First-principles data

vdW-DF-cx run on Ir1 Rh1 [#123] finished: mean atomic volume = 13.9 Å³ per atom
r²SCAN+D3(BJ) run on S [#154], (0001)-plane biaxial strain: +1.5%, cell clamped out of plane finished: hole eff. mass (directional harmonic avg.) = 1.508 m₀, energy difference ΔE with respect to the unstrained lattice = 0.533 meV atom⁻¹, average of the two in-plane principal stresses (tension taken as positive) = 0.352 GPa
PET-OMat-S (machine-learned potential) run on ordered W0.5Mo0.5N [#164], (0001) biaxial strain, ε = +1% finished: energy difference ΔE with respect to the unstrained lattice = 4.145 meV atom⁻¹, average of the two in-plane principal stresses (tension taken as positive) = 6.420 GPa
PBEsol run on Al1 Sb1, at the lattice parameters of GaSb finished: Hill-averaged shear modulus GH = 28.72 GPa, Hill-averaged Young's modulus = 74.44 GPa, second-order elastic constant C11 = 86.88 GPa, second-order elastic constant C12 = 47.65 GPa, second-order elastic constant C44 = 37.10 GPa [measured: unstrained Al1 Sb1 (F-43m): shear modulus 32.5 GPa (isotropic average), Young's modulus 83 GPa (polycrystal, 298 K), C11 87.69 GPa (single crystal, 298 K), C12 44.3 GPa (300 K); unstrained Al1 Sb1 (sphalerite, F-43m): C44 41.55 GPa (300 K, ultrasonic wave propagation)]
SevenNet-l3i5 (machine-learned potential) run on Al2 Ga1 O6 Y1 [#155] finished: mean atomic volume = 10.6 Å³ per atom
PBEsol run on C1 Mo1 S1 Zr1 [#187], (0001) biaxial strain, ε = +0.5% finished: theoretical band-gap energy = 0.00 eV
PBEsol run on TiSiO4 [F-43m], started as F-43m (remark: doubtful) finished: hole eff. mass (directional harmonic avg.) = 1.624 m₀
PBE run on rhombohedral BaTiO3 [R3m], -2.4% uniaxial strain along [1-100] finished: energy difference ΔE with respect to the unstrained lattice = 3.361 meV atom⁻¹, uniaxial tensile stress (negative in compression) = -4.073 GPa
PBEsol run on ordered Sc0.5In0.5N [#166], (0001) biaxial strain, ε = -0.5% finished: energy difference ΔE with respect to the unstrained lattice = 0.824 meV atom⁻¹, average of the two in-plane principal stresses (tension taken as positive) = -2.249 GPa
SevenNet-0 (machine-learned potential) run on Ga4 Mn1 [#229] finished: formation enthalpy = -0.18 eV/atom
PET-OMAD-S (machine-learned potential) run on N4 Pb1 Si2 [#9] finished: Hill-averaged shear modulus GH = 80.59 GPa, Hill-averaged Young's modulus = 211.9 GPa
PBEsol run on KGaHg2 [F-43m], on the lattice of KIn2Ga finished: theoretical band-gap energy = 0.00 eV
PBE run on As1 Bi2 O8 V1 [#82], (110)-plane biaxial strain: +1.6%, cell clamped out of plane (remark: doubtful) finished: hole eff. mass (directional harmonic avg.) = 1.199 m₀
PBE run on HfZrSiGeO8 [I-4m2], -1.5% uniaxial strain along [110] finished: mean atomic volume = 11.5 Å³ per atom
LDA run on Al1 In5 N6 [#8] (remark: doubtful: it includes the strain energy of another functional's geometry) finished: formation enthalpy = -0.41 eV/atom
HSE06@PBE run on K2NaAlF6 [Fm-3m], -0.75% biaxial strain in the (111) plane finished: theoretical band-gap energy = 9.14 eV
rigid-ion Morse (force field) run on ordered Mg0.5Zn0.5SiO3 [#8], uniaxial strain ε = -1% along [010] finished: energy difference ΔE with respect to the unstrained lattice = 0.971 meV atom⁻¹, uniaxial tensile stress (negative in compression) = -3.120 GPa
rigid-ion Morse (force field) run on ordered Mg0.5Zn0.5O [#123] finished: minimum optical phonon frequency ω_min at the Γ point (imaginary modes negative) = 202.3 1/cm
MS2 run on Br1 Cu1 [#194] finished: mean atomic volume = 21.6 Å³ per atom [measured: Br1 Cu1 (F-43m): volume 23.09 Å³/atom (diffraction)]
PBEsol run on Ba1 Br2 Fe2 P2 [#12] finished: a-axis lattice constant = 10.32 Å, unit-cell edge length b = 5.169 Å, lattice parameter c = 7.472 Å, ρ_calc = 5.134 g/cc, mean nearest-neighbor separation = 2.376 Å, ∠(a, c) of the conventional cell = 130.2 degrees
GFN1-xTB (tight binding) run on ordered AlP0.75As0.25 [#38] finished: minimum optical phonon frequency ω_min at the Γ point (imaginary modes negative) = 68.57 1/cm
PBEsol run on N2 Ta1 V1 [#174] finished: ρ_calc = 10.59 g/cc, mean nearest-neighbor separation = 1.999 Å, a-axis lattice constant = 5.029 Å, lattice parameter c = 5.580 Å, average distance from the V site to the atoms in its nearest-neighbour shell = 2.032 Å
TPSS run on Ta2NbSi6 [C222], -1.5% biaxial strain in the (001) plane finished: density of states within about 0.2 eV of the Fermi energy = 0.381 states/eV per atom
r2SCAN run on Fe1 Ge1 Pt1 Si1 [#4] (remark: doubtful: it includes the strain energy of another functional's geometry) finished: formation enthalpy = -0.10 eV/atom
PBE run on Ag2CO3 [C2/m], on the lattice of Na2CO3 finished: effective mass of electrons = 0.45 m₀
MACE-MPA-0 (machine-learned potential) run on Cu1 Ni1 [#166] finished: mean atomic volume = 11.4 Å³ per atom
PBE run on Al1 Cr4 Cu1 Te8 [#216], uniaxially strained by +2.4% along [110], zero transverse strain finished: total magnetic moment per atom = 0.86 μB/atom
PBE run on B1 N2 Sc1 [#8] finished: mean atomic volume = 11.6 Å³ per atom
PBEsol run on In1 Li2 Sn1 [#225], at 8 gigapascals finished: minimum optical phonon frequency ω_min at the Γ point (imaginary modes negative) = 111.4 1/cm
PBEsol run on Pt2 Se6 V1 [#164] (remark: doubtful: it includes the strain energy of another functional's geometry) finished: formation enthalpy = -0.46 eV/atom
MACE-MPA-0 (machine-learned potential) run on CoAgAl2 [P4/mmm] finished: mean atomic volume = 13.8 Å³ per atom
HSE06@PBE run on ordered W0.5Mo0.5Se0.5Te1.5 [#156], (0001) biaxial strain, ε = -2% finished: theoretical band-gap energy = 1.06 eV